Calculated properties

When Cs2PdSe2 (Immm) is calculated with GGA-PBEsol, the K0 is 29 GPa.
When LaCaCsI6 (P312) is calculated with PET-MAD-S 1.6 (machine-learned potential), the K0 is 8 GPa.
When Na2HgSnSe4 (I-4) is calculated with GGA-PBEsol, the K0 is 24 GPa.
We ran PET-OMat-S (machine-learned potential) on PtLaSiN (P4/nmm) and found that its K0 is 140 GPa.
We ran SevenNet-l3i5 (machine-learned potential) on LaPO4 (I4_1/a) and found that its K0 is 132 GPa. In experiments on LaPO4 (P21/c), the bulk modulus is 117 GPa (polycrystal).
We ran PET-MAD-S 1.6 (machine-learned potential) on GaOsMoLi (F-43m) and found that its K0 is 185 GPa.
We ran GGA-PBEsol on SnPbAg2S2Se2 (C2) and found that its K0 is 35 GPa.
When Ga2AlZr6N3 (C2/m) is calculated with SevenNet-0 (machine-learned potential), the K0 is 134 GPa.
When ZrLuGe4 (Pm) is calculated with PET-OMAD-S (machine-learned potential), the K0 is 94 GPa.
We ran PET-OMAD-S (machine-learned potential) on BiZrTi (I4/mmm) and found that its K0 is 91 GPa.
We ran GGA-PBEsol on NbTa4MoC6 (P3m1) and found that its K0 is 342 GPa.
We ran HSE on Au2AgTa3 (C2/m) and found that its K0 is 196 GPa.
When ZrTeS4 (P2/m) is calculated with rVV10, the K0 is 36 GPa.
We ran GGA-PBEsol on Zn2Mg2CdS2Te3 (Cm) and found that its K0 is 49 GPa.
We ran MACE-MPA-0 (machine-learned potential) on GeAlGaO4 (Cc) and found that its K0 is 55 GPa.
We ran GGA-PBEsol on InAgRh2 (P4/mmm) and found that its K0 is 176 GPa.
We ran HSE12 on PtMn2Ge (P4/mmm) and found that its K0 is 111 GPa.
We ran PET-OMAD-S (machine-learned potential) on La2Ba2AsP (Imma) and found that its K0 is 36 GPa.
We ran revPBE0 on RhCaTlI6 (P312) and found that its K0 is 10 GPa.
We ran MACE-MPA-0 (machine-learned potential) on MgLa2Y (P4mm) and found that its K0 is 32 GPa.
When Pb2CuNi (P-3m1) is calculated with HSE, the K0 is 79 GPa.
When GaBAsSb (Pmm2) is calculated with GGA-PBEsol, the K0 is 81 GPa.
When RhNaCs2Cl6 (Fm-3m) is calculated with PET-OMat-S (machine-learned potential), the K0 is 21 GPa.
When Al4Ca2SeS7 (Pm) is calculated with GGA-PBEsol, the K0 is 43 GPa.